Simulation summary

| Crystal | Symmetry | System | Method | Remark | Result | measured |
|---|---|---|---|---|---|---|
| TiTaAgAl₃ | Amm2, No. 38 | neutral Ta vacancy defect (VTa), 36-atom supercell, referenced to the pure elements | DFT-PBE | - | formation energy 0.80 eV | - |
| GaAlO₃ (010) | Cc, No. 9 | d_slab = 8.4 Å | HSE06@PBE | - | calculated smallest direct gap 4.962 eV | GaAlO3 (alloy, R-3c): band gap 6.45 eV (film, XPS energy-loss onset) |
| BaSrRuO₄ | I4mm, No. 107 | - | MACE-MPA-0 (machine-learned potential) | - | lowest optical phonon at the zone centre (negative if imaginary) 88.67 cm⁻¹ | - |
| VTaC2 | R-3m | (11-20) surface, 6.2 Å film | DFT-PBEsol | doubtful: it includes the strain energy of another functional's geometry | surface energy 3.49 J/m2 | - |
| GeSiO₄ | P2₁, No. 4 | neutral O vacancy defect (VO) (site 1 of 4), 24-atom supercell, referenced to the pure elements | MACE-MPA-0+D3(BJ) (machine-learned potential) | - | formation energy 4.51 eV | - |
| Bi₂Sb₂SeTe₅ | - | two-dimensional crystal | DFT-PBEsol | - | ionization energy 5.20 eV | - |
| B2CTe | R3m | As substituting for Te, 25% As | DFT-PBE | - | density of states within about 0.4 eV of the Fermi level 0.179 states/eV per atom | - |
| Al₄P₃As | Amm2, No. 38 | neutral Al vacancy defect (VAl) (next to 4 P), biaxially strained by -1.2% in the (001) plane, cell of 32 atoms | PBE+D3 | doubtful: the moment doesn't fit the electron count, so bands are partly filled on this k-mesh | calculated widest gap near the Fermi level 0.921 eV; calculated gap between filled and empty levels 0.000 eV | - |
| ZrTi3Si4 | Pm | Sc substituting for Zr, under -2.4% of biaxial strain in the (100) plane (on the ordered crystal's own axes), 1 in 4 | SevenNet-0 (machine-learned potential) | - | substitution energy 0.14 eV | - |
| ScNbSi₂ (100) | Pmn2₁, No. 31 | d_slab = 9.2 Å | DFT-PBE | - | mean distance to the nearest neighbour 2.517 Å; distance between the film's outermost nuclei 7.621 Å; shortest distance between two atoms 2.395 Å | - |
| SnGe (110) | F4̄3m, No. 216 | H-terminated 6.5 Å slab | DFT-PBE | doubtful: it includes the strain energy of another functional's geometry | surface energy relative to the bulk and H2 molecules 0.327 J/m² | - |
| In2SeS | Cm | sheet, 2 layers | DFT (LDA) | doubtful | electron affinity 5.10 eV | - |
| Ag2AlGaO4 | P2/m | - | SevenNet-l3i5 (machine-learned potential) | - | volume 12.0 Å³/atom | - |
| 1T-Nb₂CS₂ | - | - | optB88-vdW | - | density of states within about 0.2 eV of the Fermi level 0.271 states/eV per atom | - |
| InScO₃ (112̄0) | P3m1, No. 156 | d_slab = 11.8 Å | DFT-HSE06 | - | electron affinity 2.57 eV | - |
| MoWN₂ | P3m1, No. 156 | C replacing N (CN) (site 2 of 4), substitution level 1/16 | r2SCAN+D3(BJ)-ATM | - | substitution energy 0.19 eV | - |
| PbSnO₂ | - | two-dimensional crystal | DFT-PBE | - | calculated band gap 2.43 eV | - |
| HfZrSeS₃ | - | two-dimensional crystal | TPSS | - | calculated band gap 0.96 eV | - |
| KH | Fm-3m | - | AM05 | - | calculated band gap 3.37 eV | - |
| In₂GaAl₃Te₆ | - | two-dimensional crystal | PET-OMat-S+D3(BJ) (machine-learned potential) | doubtful: the cell and its end members may not have kept one structure | energy of mixing from GaAlTe2 and InAlTe2 as such sheets -0.210 meV/atom | - |
| high-temperature LaIr₂Si₂ (100) | - | d_slab = 8.4 Å | PET-OMat-S (machine-learned potential) | - | surface energy 1.42 J/m2 | - |
| SnPb₂GeSe₄ | P4/mmm, No. 123 | - | DFT-r2SCAN | - | bulk modulus 53 GPa | - |
| Mg₄AsBr₃Cl₂ | P6̄2m, No. 189 | - | DFT-PBEsol | - | mean electron effective mass 0.26 m_e | - |
| WMoS₃Te | Pm, No. 6 | two-dimensional crystal, 2 layers thick | r2SCAN+D3(BJ) | - | mean distance to the nearest neighbour 2.448 Å; height between the outermost atoms 10.11 Å; mean spacing of the layers 6.621 Å | - |